With r²SCAN, we obtain for hexagonal Zr₅InPb₃ (P6₃/mcm) a volume per atom of 23 Å³ per atom.
With rev-vdW-DF2, we obtain for monoclinic LiC₂O₂ (C2/m) a volume per atom of 11 Å³ per atom.
Calculations on rhombohedral cesium hexafluorobromate(V) (CsBrF₆) (R3̄) with HSE06+D3 yield a volume per atom of 18 Å³ per atom. Experiment gives it a volume of 17.48 Å³/atom (diffraction).
Calculations on tetragonal AcIr₂In₂ (P4/nmm) with r²SCAN+rVV10 yield a volume per atom of 23 Å³ per atom.